PBE run on CsRbPtCl6 [F-43m, #216], (110) surface plane, 3.7 Å film finished: surface energy = 0.1 J/m2
PBEsol run on TiReSi [P-62m, #189], (10-10) surface plane, 7.8 Å film finished: surface energy = 3.0 J/m2
r²SCAN run on CsCl-type TlI [Pm-3m] finished: volume = 38 Å³/atom; vs expt.: volume 36.99 Å³/atom (diffraction)
PBE run on beta-silicon nitride [P63/m, #176], (0001) surface plane, 4.4 Å film finished: surface energy = 2.8 J/m2; vs expt.: Si3N4 (phase not stated): mean surface energy 1.8 J/m² (powder, clean, not oxidised)